Computed values

Ga3AlIn2As6 (P1, triclinic)
functional: HSE06
remark: doubtful: it includes the strain energy of another functional's geometry
formation energy per atom: -0.45 eV per atom

IrRbF6 (R-3m, rhombohedral)
functional: r2SCAN+rVV10
formation energy per atom: -2.16 eV per atom

NiPtAl4 (Cmmm, orthorhombic)
functional: LDA
remark: doubtful: it includes the strain energy of another functional's geometry
formation energy per atom: -0.52 eV per atom

MgLi2Cl4 (Cmmm, orthorhombic)
functional: r2SCAN
formation energy per atom: -2.12 eV per atom

delafossite AlCuO2 (R-3m, rhombohedral)
functional: BEEF-vdW
formation energy per atom: -2.13 eV per atom

ZrLu3O (Pm-3m, cubic)
functional: PBEsol
formation energy per atom: -1.12 eV per atom

Sc2Si (Cmcm, orthorhombic)
functional: r2SCAN
formation energy per atom: -0.65 eV per atom

BaBiPO6 (P312)
functional: PBEsol
formation energy per atom: -1.87 eV per atom

Zr2La2O7 (C2/m, monoclinic)
functional: r2SCAN
formation energy per atom: -3.65 eV per atom
experiment: Zr2La2O7 (Fd-3m): formation enthalpy -4102 kJ/mol (powder, 298 K, high-temperature oxide melt drop solution calorimetry)

Ge3Se5O (P1, triclinic)
functional: r2SCAN
formation energy per atom: -0.42 eV per atom

MgLiKTe2 (I-4m2, tetragonal)
functional: SCAN+rVV10
formation energy per atom: -1.15 eV per atom

Hf3N (P6_322, hexagonal)
functional: PET-OMat-S (machine-learned potential)
formation energy per atom: -0.98 eV per atom